Computed values

We ran HSE06 on TiLi2O3 (space group Cmmm, #65) and found that its calculated band gap is 3.72 eV.

We ran HSE06 on MoSe3 (space group P6322, #182) (remark: doubtful: the cell's symmetry or starting geometry may have kept it from a lower structure) and found that its calculated band gap is 0.00 eV.

We ran HISS+SOC on Bi2Te3 (space group R-3c) and found that its calculated band gap is 0.41 eV. As measured, Bi2Te3 (tellurobismuthite, R-3m) has a band gap of 0.15 eV.

We ran evGW0@r2SCAN on AlGaIn2P4 (space group Pm, #6) and found that its calculated band gap is 1.97 eV. In experiments on Al0.25Ga0.25In0.5P (alloy, F-43m), the band gap is 2.25 eV (disordered alloy, at direct-indirect crossover composition).

We ran HISS on PtIrW2 (space group Cmmm, #65) and found that its calculated band gap is 0.00 eV.

When Rh2Mg2Ge (space group C2/m, #12) is calculated with LDA, the calculated band gap is 0.00 eV.

When RbIO3 (space group Pmn21) is calculated with HSE06, the calculated band gap is 3.35 eV. As measured, RbIO3 (R3m) has a band gap of 4.0 eV (powder).

We ran HSE06 on Bi2Ba3Se6 (space group R-3m, #166) and found that its calculated band gap is 1.00 eV.

We ran PBEsol on Ca6Se4S (space group C2, #5) (remark: doubtful: the gap is so narrow that the bands may be crossed or inverted) and found that its calculated band gap is 0.12 eV.

When rutile MgF2 (space group P42/mnm, #136) is calculated with HSE06, the calculated band gap is 9.44 eV. Experimentally, it has a band gap of 12.4 eV (reflectance).

When thortveitite-type Sc2Ge2O7 (space group C2/m) is calculated with DSH+SOC, the calculated band gap is 7.98 eV.

We ran PBEsol on Zr3Mg (space group I4/mmm, #139) (ε_biax = +1.5% in the (001) plane, all other strains zero) and found that its calculated band gap is 0.00 eV.

When Cu4IrTa (space group F-43m, #216) is calculated with r2SCAN, the calculated band gap is 0.00 eV.

When AlGaInAs3 (space group C2221, #20) is calculated with DSH, the calculated band gap is 1.59 eV.

When SrMg2H6 (space group P4/mmm) (at 16 GPa) is calculated with DD-r2SCANH, the calculated band gap is 4.83 eV.

We ran r2SCAN+D4 on Ga6In2Se7S (space group P3m1, #156) (under biaxial strain of +0.5% in the (0001) plane) and found that its calculated band gap is 1.07 eV.

We ran HSE06 on RhNi3 (space group Pm-3m, #221) and found that its calculated band gap is 0.00 eV.

We ran r2SCAN on Al3GaLa (space group I4mm, #107) and found that its calculated band gap is 0.00 eV.

We ran HSE06 on V3TaGe2C2 (space group P3m1, #156) and found that its calculated band gap is 0.00 eV.

When WV2C2 (space group R3m, #160) is calculated with r2SCAN, the calculated band gap is 0.00 eV.

We ran LDA on ZnAuZr2 (space group I4/mmm, #139) and found that its calculated band gap is 0.00 eV.

We ran MS-PBEl on AlCoIrTi (space group F-43m, #216) (at p = 12 GPa) and found that its calculated band gap is 0.00 eV.

We ran DD-r2SCANH on PbB2SiO6 (space group R-3) and found that its calculated band gap is 7.08 eV.

We ran PBEsol+DMFT on Ti3In (space group I4/mmm) and found that its calculated band gap is 0.00 eV.

We ran HSE12s on MgPb2I6 (space group C2/m) (+3% uniaxial strain along [010]) and found that its calculated band gap is 3.12 eV.

When ScInAlN3 (space group P3m1) (+1% biaxial strain in the (0001) plane) is calculated with HSE06, the calculated band gap is 2.91 eV.

When GaInO3 II (at p = 3 GPa) is calculated with HSE06, the calculated band gap is 3.43 eV. In the lab, GaInO3 (β-Ga2O3 type, C2/m) at ambient pressure shows a band gap of 3.3 eV (approximate).

When α-ThSi2-type LaGe2 (space group I41/amd) (+1.5% uniaxial strain along [001], other dimensions held) is calculated with HSE06, the calculated band gap is 0.00 eV. Experimentally, unstrained LaGe2 (ThSi2 type (tI12), I41/amd) has a band gap of 0 eV (a metal, no gap).

We ran mTASK on PdPtSe4 (space group C2/m, #12) (under biaxial strain of +1.5% in the (100) plane) and found that its calculated band gap is 0.00 eV.

We ran rev-vdW-DF2 on InRh3 (space group I4/mmm, #139) and found that its calculated band gap is 0.00 eV.

When PdS (space group P42/mmc, #131) is calculated with WC, the calculated band gap is 0.00 eV. Measurements on PdS (P42/m) find a band gap of 1.6 eV (approximate, n-type).

We ran r2SCAN0 on chalcostibite CuSbS2 (space group Pnma, #62) (under biaxial strain of -1% in the (001) plane) and found that its calculated band gap is 2.49 eV. Measurements on unstrained CuSbS2 (Pnma) find a band gap of 1.5 eV.